compound; space group; case; method; calculated lowest direct bandgap [eV]; measured
tetragonal ordered Sc₀.₅Al₀.₅N; P4/mmm; +3.6% biaxial strain in the (001) plane, other dimensions held; DFT-HSE06; 1.925; -
orthorhombic Cu₂SiS₃; Cmc2₁; -; PBEsol+D3; 1.412; Cu2SiS3 (Cc): band gap 2.56 eV (powder)
Ba5SSe4; Immm; +2.4% uniaxial strain along [010]; DFT-r2SCAN; 2.562; -
Ag2CdSnS2Se2; Fmm2; -; Hartree-Fock; 7.141; -
SbInSe3; R3c; -; HSE12s; 1.489; SbInSe3 (Pnma): band gap 0.92 eV (optical measurement)
trigonal SnSi₅; P3m1; -; MN15; 2.214; -
cubic ordered Al₀.₂₅In₀.₇₅P; P4̄3m; -1% uniaxial strain along [111]; rev-vdW-DF2; 1.053; Al0.25In0.75P (alloy, P63mc): band gap 2.05 eV (nanostructure, 300 K, cathodoluminescence)
orthorhombic Na₂GeBr₂Cl₂; Cmmm; +1% uniaxial strain along [010]; HLE16; 3.791; -
rhombohedral ordered Sc₀.₈Ga₀.₂N; R3̄m; -; CAM-B3LYP; 5.397; -
cubic Sr₆HfO₈; Fm3̄m; -; DSH+SOC; 6.762; -
monoclinic AlB₃N₄; Cm; -; RS-DDH; 4.797; -
triclinic LiAgIn₂Se₃Te; P1; -; DFT-HSE06; 1.694; -